According to r2SCAN, orthorhombic LuGe in No. 63 has a volume of 21.0 A^3/atom. According to SevenNet-l3i5 (machine-learned potential), hexagonal CoPd$_3$ in No. 194 has a volume of 14.6 A^3/atom. According to PBEsol, rhombohedral Lu$_4$Sb$_2$BiAs in No. 166 (2/2 superlattice) has a volume of 26.1 A^3/atom. At the PBEsol level, tetragonal Hf$_2$Sn in No. 139 shows a volume of 21.2 A^3/atom. According to SevenNet-0 (machine-learned potential), hexagonal Ti$_5$V in No. 189 has a volume of 16.8 A^3/atom. At the PET-MAD-S 1.6 (machine-learned potential) level, tetragonal Hf$_2$Ga in No. 140 shows a volume of 19.5 A^3/atom. Experimentally, it has a volume of 19.74 Å³/atom (diffraction). According to OFR2, trigonal InGaP$_2$ in No. 156 (1/1 superlattice) has a volume of 22.7 A^3/atom. According to HSE12s, AlB2-type YSi$_2$ has a volume of 19.0 A^3/atom. In the lab, it shows a volume of 17.71 Å³/atom (diffraction). At the PET-MAD-S 1.6 (machine-learned potential) level, tetragonal Sr$_2$MgZnN in No. 123 shows a volume of 24.2 A^3/atom. According to PBEsol, rhombohedral CsBrCl$_2$ in No. 166 has a volume of 31.9 A^3/atom. At the r2SCAN level, monoclinic Y$_2$Co$_4$SiGe in No. 12 (2/2 superlattice) (remark: doubtful) shows a volume of 15.8 A^3/atom. According to PBEsol, monoclinic TaWAs$_2$ in No. 14 (2/2 superlattice) has a volume of 16.7 A^3/atom. At the HSE06 level, cubic Ba$_2$AuAs in No. 225 shows a volume of 31.9 A^3/atom. According to r2SCAN, scheelite-type CaMoO4 in I41/a has a volume of 13.0 A^3/atom. In the lab, it shows a volume of 12.98 Å³/atom (diffraction). At the PBEsol level, triclinic KHSO$_3$ in No. 2 shows a volume of 13.5 A^3/atom. At the r2SCAN level, tetragonal Cs$_2$PtH$_2$ in No. 139 shows a volume of 26.5 A^3/atom. At the PET-OMat-S (machine-learned potential) level, Ti4NiPt in P4/nmm (2 + 2 superlattice) shows a volume of 15.4 A^3/atom. According to r2SCAN, Pt2In3 in P-3m1 has a volume of 20.2 A^3/atom. At the r2SCAN level, monoclinic WNiRh in No. 12 (2/2 superlattice) shows a volume of 13.4 A^3/atom. According to PBEsol, LaNiSnN in P4/nmm has a volume of 17.7 A^3/atom. At the MACE-MPA-0 (machine-learned potential) level, Sc4Ag2MgCu in C2/m (2 + 2 superlattice) shows a volume of 20.2 A^3/atom. According to SevenNet-l3i5 (machine-learned potential), orthorhombic Pd$_4$Ag$_2$AlGa in No. 47 (2/2 superlattice) has a volume of 15.9 A^3/atom. At the PBEsol level, orthorhombic Ti$_2$FeCoNi$_2$GaAl in No. 25 (1/1 superlattice) shows a volume of 12.1 A^3/atom. According to r2SCAN, monoclinic Cs$_3$RbSn$_4$Bi$_2$Sb$_2$ in No. 6 (2/2 superlattice) has a volume of 42.4 A^3/atom. According to HSE06, tetragonal LaCuAuGa$_2$ in No. 119 has a volume of 20.0 A^3/atom. At the HSE06 level, monoclinic PdCuTe$_2$Se$_2$ in No. 10 (1/1 superlattice) shows a volume of 21.6 A^3/atom. At the PBEsol level, Cu3Ni3Sn2 in P-3m1 (2 + 2 superlattice) shows a volume of 13.1 A^3/atom. According to r2SCAN, monoclinic BaSiGe in No. 10 (1/1 superlattice) has a volume of 26.8 A^3/atom. According to PBEsol, tetragonal Fe$_4$RbKSe$_4$ in No. 129 (2/2 superlattice) has a volume of 20.3 A^3/atom. According to PBEsol, TaRuCoPt in Pmmm has a volume of 13.7 A^3/atom. At the r2SCAN level, tetragonal BaCdSb$_2$ in No. 129 shows a volume of 32.5 A^3/atom. At the PBEsol level, LiYCu2P2 in P-3m1 shows a volume of 14.4 A^3/atom.